Crystal; Space group; System; Method; Remark; Result; measured
InAs2O6; P21/c; -; HSE06; -; total magnetic moment per atom 0.00 μB/atom; -
Y3GaO6(1 1 0); Cmc21; -; r2SCAN; -; ΔE_ads of undissociated H2 at the r²SCAN level -0.13 eV; -
Ta18N17; P-6m2; isolated Cu impurity; r2SCAN; -; "copper heat of solution 1.85 eV; Cu dissolution enthalpy under solute-saturated conditions 1.85 eV; change in supercell volume due to one Cu atom -2.3 Å^3; excess of the dissolution enthalpy at saturation over its element-referenced value 0.00 eV"; -
MgAl3As3Te; P3m1; -; r²SCAN+rVV10; -; mean atomic volume 24.9 Å^3/atom; -
Ba2Sr4C9; C2/m; -; r2SCAN; -; "density 4.41 g/cm^3; decomposition energy (negative if stable) 14 meV/atom; cohesive energy 5.46 eV atom⁻¹"; -
ferroelectric LiNbO3; -; H_i; derived from HSE06, and from the study of a defect (r²SCAN, against HSE06's band edges, with one trapped carrier's self-interaction removed), and from the study of a defect (r²SCAN, against HSE06's band edges); -; H⁺ formation energy at the hydrogen donor level 1.71 eV; -
Hf24In7Ga8B24; P321; -; r2SCAN; -; mean atomic volume 14.6 Å^3/atom; -
Gd2Hf2O7; Fd-3m; -; BEEF-vdW; -; mean atomic volume 13.7 Å^3/atom; -
Cs7AgSn8I8O48; P3; -; r²SCANh; -; enthalpy of formation -1.06 eV atom⁻¹; -
In4SnS8; R3m; Cu_i; r²SCAN+rVV10; may include the filling of a band; binding energy of a single interstitial Cu atom 0.52 eV; -
In3Ti8O17; C2/m; -; r2SCAN; -; mean atomic volume 13.0 Å^3/atom; -
K2MoO4; C2/m; -; DD-r²SCANH with spin-orbit coupling; -; excess of the smallest direct bandgap over the fundamental bandgap at the DD-r2SCANH level 0.14 eV; -
alpha-Al2O3; R-3c; -; PBE0; -; mean atomic volume 8.5 Å^3/atom; volume = 8.49 Å³/atom (diffraction)
BiCu24As7S32; P-42m; -; HSEsol; -; "density 4.74 g/cm^3; decomposition energy (negative if stable) 14 meV/atom"; -
HfMnAs2(01-12); P-3m1; -; r2SCAN; -; surface energy σ 1.00 J m-2; -
Ba16Ga6O; C2; -; r2SCAN; -; "largest atom-resolved magnetic moment 0.33 Bohr magnetons; saturation magnetic polarisation Js 0.00 T; abs((N_↑ − N_↓)/(N_↑ + N_↓)) at EF 71 %; energy advantage of parallel spin alignment over the best alternative arrangement 19 meV per magnetic atom"; -